Computed values

IrCu$_3$ (space group No. 65), pressurized to 12 GPa / DFT-PBEsol / density of states N(E) averaged over approximately E$_F$ ± 0.2 eV 0.523 states/eV per atom / ⟨v$_F$⟩ 5.273 10⁵ m/s
TiPbSe2Te2, sheet / DFT-PBEsol / formation energy per atom -0.43 eV/atom
Ba$_2$TiSnO$_6$ (space group No. 123) / DFT-PBE / conduction-band effective mass 0.39 m0
Ag$_4$AsF (space group No. 166), pressurized to 2.5 GPa / DFT-PBEsol / average volume per atom 16.2 Å3/atom
Ti$_3$Sn$_3$N$_8$ (space group No. 174) / DFT-PBE / conduction-band effective mass 0.46 m0
ordered Ta$_{0.5}$Nb$_{0.5}$ (space group No. 65), lattice fixed to that of TaMo / DFT-PBEsol / density of states N(E) averaged over approximately E$_F$ ± 0.2 eV 1.283 states/eV per atom / ⟨v$_F$⟩ 5.729 10⁵ m/s / modulus of rigidity (Hill average) 58.94 GPa / Young's modulus E in the Hill approximation 164.1 GPa / VRH Poisson's ratio 0.392 / longitudinal sound speed in the polycrystalline material 4.889 km s⁻¹
hexagonal sodium antimonide, (11-20) biaxial strain, ε = -1.2% / SevenNet-l3i5 (machine-learned potential) / average volume per atom 29.4 Å3/atom [observed: unstrained Na3Sb (P63/mmc): volume 29.48 Å³/atom (diffraction)]
Al4N3Cl3, sheet / DFT-PBE / conduction-band effective mass 0.49 m0
LiAlNBr (space group No. 160) / vdW-DF-cx / average volume per atom 18.4 Å3/atom
InN (space group F-43m) / PBE+D3 / transverse wave speed c$_T$ in a polycrystalline solid 2.761 km s⁻¹ / θ$_D$ from elastic constants 367.4 K [observed: InN (P63mc): Debye temperature 660 K (calorimetric, fit over narrow temperature range, heat capacity Debye fit)]
Ta$_2$MoC$_3$ (space group No. 164) / DFT-PBEsol / calculated E$_{gap}$ 0.00 eV
yuanjiangite (AuSn), uniaxial strain ∥ [11-20]: +1% / DFT-r2SCAN (remark: without LO-TO splitting) / ω$_{max}$(Γ) 155 cm^-1
Zr2GeSiO8 (space group C2/m) / rigid-ion Morse (force field) / average volume per atom 10.8 Å3/atom
Ag$_2$H$_2$PCl (space group No. 6), (100) biaxial strain, ε = +0.5% / PBE+D3(BJ) / longest center-to-vertex distance in the Cl coordination polyhedron 1.400 Å
tetragonal tungsten trioxide (space group No. 130), uniaxial strain ∥ [110]: -1.5% / CHGNet 0.3.0 (machine-learned potential) / average volume per atom 14.2 Å3/atom [observed: unstrained WO3 (P4/ncc): volume 13.74 Å³/atom (diffraction)]
MoCrO4 (space group Cmm2) / DFT-r2SCAN / net spin moment 0.00 μB/atom